First-principles data

Formula  Symmetry  Case  measured  Theory  Result
Zn3GeO4  R3m  -  -  HSE06 hybrid DFT  calculated bandgap energy 1.26 eV
θ-Al2Cu  I4/mcm  (101) surface, 3.8 Å film  -  GGA-PBEsol  workfunction 4.27 eV
Cd3ZnS2Se2  P3m1  Ag_{Zn} center, substitution level 1/4  -  GGA-PBEsol  ΔE_sub 1.69 eV
TiHfNbC3  P3m1  -  -  PET-MAD-S 1.6 (machine-learned potential)  compression modulus 255 GPa
Pd2GeSi  P2_1  -  -  GGA-PBEsol  formation energy per atom -0.43 eV per atom
Nb2W2S7Se  Pm  -  -  PBE+D3(BJ)  a-axis lattice constant 5.624 Å; cell length b 3.242 Å; c-axis length 12.04 Å
1T-PtSe2  P-3m1  sheet, 2 layers  -  r2SCAN meta-GGA  conduction band minimum below the vacuum level 4.66 eV
SrSnPb2  P4/mmm  -  -  MACE-MPA-0 (machine-learned potential)  formation energy per atom -0.36 eV per atom
MoNbO4  P-42_1m  -  -  r2SCAN meta-GGA  density of states N(E) averaged over approximately EF ± 0.4 eV 0.361 states/eV per atom
YSc2N3(10-10) surface  P-3m1  slab thickness = 5.6 Å  -  GGA-PBEsol  mean nearest-neighbour distance 2.021 Å; slab thickness between the outermost nuclei 4.151 Å; minimum interatomic distance 1.978 Å
ZrTa3C4  Pm-3m  neutral C vacancy (next to 6 Ta), 32-atom cell  -  GGA-PBEsol  mean outward NN displacement Δr around the defect 0.128 Å; maximum atomic displacement in the host lattice 0.128 Å
HfSiO4  Cmmm  -  HfSiO4 (I41/amd): volume 10.73 Å³/atom (diffraction)  SevenNet-l3i5 (machine-learned potential)  mean atomic volume 10.3 A^3/atom